{"formula": "monoclinic Ag3Cu5O4", "sg": "No. 10", "case": "neutral silver vacancy (V_{Ag}) (site 2 of 3), 24-atom cell, chemical potentials of the pure elements", "xc": "PBE+D3(BJ)", "remark": "doubtful: it includes the strain energy of another functional's geometry", "formation energy [eV]": 0.76}
{"formula": "orthorhombic CGeSi4(1 0 0)", "sg": "No. 44", "case": "thickness t = 7.2 Å", "xc": "PET-OMAD-S (machine-learned potential)", "surface energy [J/m²]": 1.18}
{"formula": "monoclinic CoCdSb4", "sg": "No. 14", "xc": "SevenNet-l3i5 (machine-learned potential)", "volume [Å3/atom]": 24.4}
{"formula": "Ge3Si3N8", "sg": "P31c", "case": "Sb substituting for Si, 1 in 6", "xc": "DFT (PBE)", "computed widest band gap in the vicinity of the Fermi level [eV]": 1.324, "computed gap between the highest occupied and lowest unoccupied levels [eV]": 0.099}
{"formula": "zinc-blende GaSb", "xc": "DFT (PBE)", "volume [Å3/atom]": 30.0}
{"formula": "trigonal BeZnSe2(11-20)", "sg": "No. 156", "case": "thickness t = 3.9 Å", "xc": "HSE06@PBE", "computed band-gap energy [eV]": 4.25}
{"formula": "alpha-NaH2N", "lab value": "formation enthalpy = -28.4 kcal/mol (298 K)", "xc": "DFT (r2SCAN)", "ΔEf [eV per atom]": -0.41}
{"formula": "MgScGaO4", "sg": "R3m", "case": "(11-20) surface, 8.2 Å film", "xc": "DFT (PBEsol)", "nearest-neighbor distance averaged over all atoms [Å]": 1.933, "z_max − z_min of the slab's atomic positions [Å]": 6.932, "min. internuclear distance [Å]": 1.831}
{"formula": "Ge2SSe", "sg": "P21/m", "xc": "r²SCAN+rVV10", "directionally averaged hole effective mass (harmonic mean) [m0]": 0.916}
{"formula": "wurtzite GaN(10-10)", "case": "thickness t = 13.9 Å", "lab value": "bulk GaN (2H, P63mc): band gap = 3.39 eV (300 K)", "xc": "revPBE", "computed minimum direct band gap [eV]": 1.654}
{"formula": "eta-AuSn4(0 0 1)", "sg": "No. 68", "case": "thickness t = 13.3 Å", "xc": "DFT (PBE)", "electronic DOS in a window of about ±0.2 eV centered on the Fermi energy [states/eV per atom]": 0.570}
{"formula": "monoclinic ordered Mg0.8Zn0.2O(1 0 0)", "sg": "No. 12", "case": "thickness t = 8.6 Å", "xc": "rigid-ion Morse (force field)", "surface energy [J/m²]": 2.87}
{"formula": "3C-SiC", "sg": "No. 216", "lab value": "longitudinal speed of sound = 11.2 km/s (cubic), Debye temperature = 1200 K (3C, 300 K); SiC (phase not stated): transverse speed of sound = 7.3 km/s", "xc": "MACE-MPA-0+D3(BJ) (machine-learned potential)", "longitudinal wave speed cL in a polycrystal [km/s]": 11.64, "S-wave velocity of the polycrystalline material [km/s]": 7.065, "Debye temperature from elastic constants [K]": 1067}
{"formula": "rhombohedral SnSb2Te4", "sg": "No. 166", "case": "freestanding sheet, 2 monolayers", "xc": "DFT (LDA)", "computed minimum direct band gap [eV]": 0.320}
{"formula": "monoclinic GaIn2B5N8", "sg": "No. 6", "xc": "DFT (r2SCAN)", "remark": "doubtful", "one-third of the trace of the high-frequency dielectric tensor": 5.639, "mean long-wavelength refractive index": 2.375}
{"formula": "wurtzite AlN", "sg": "P63mc", "case": "(10-10) surface, 5.4 Å film", "xc": "DFT (PBE)", "surface energy [J/m²]": 1.96}
{"formula": "hexagonal Nb5C2N3", "sg": "No. 187", "case": "neutral nitrogen vacancy (V_{N}) (site 2 of 2), 40-atom cell, chemical potentials of the pure elements", "xc": "PET-MAD-S 1.6 (machine-learned potential)", "formation energy [eV]": 3.78}
{"formula": "calcite-type ZnCO3", "lab value": "volume = 9.39 Å³/atom (diffraction)", "xc": "PET-MAD-S 1.6 (machine-learned potential)", "volume [Å3/atom]": 9.3}
{"formula": "monoclinic HfWO5", "sg": "No. 6", "xc": "DFT (r2SCAN)", "volume [Å3/atom]": 12.9}
{"formula": "P", "case": "substitutional antimony dopant (Sb_{P}) in a sheet, doped with 12.5% antimony", "xc": "HSE06@PBE", "remark": "doubtful", "electron affinity (EA) [eV]": 4.03}
{"formula": "monoclinic ZrPtSe3Te", "sg": "No. 8", "xc": "PBE+D3(BJ)", "ΔEf [eV per atom]": -0.71}
{"formula": "hexagonal Sc5Si3", "sg": "No. 193", "case": "neutral scandium vacancy (V_{Sc}) (8-fold site), Sc-rich limit, 32-atom supercell", "xc": "DFT (PBE)", "remark": "doubtful: it includes the strain energy of another functional's geometry", "formation energy [eV]": 2.65}
{"formula": "tetragonal GaPSe4(1 0 0)", "sg": "No. 82", "case": "thickness t = 6.0 Å", "xc": "HSE06@PBE", "ionization energy [eV]": 6.39}
{"formula": "orthorhombic In4S3", "sg": "No. 58", "xc": "SevenNet-0 (machine-learned potential)", "volume [Å3/atom]": 26.9}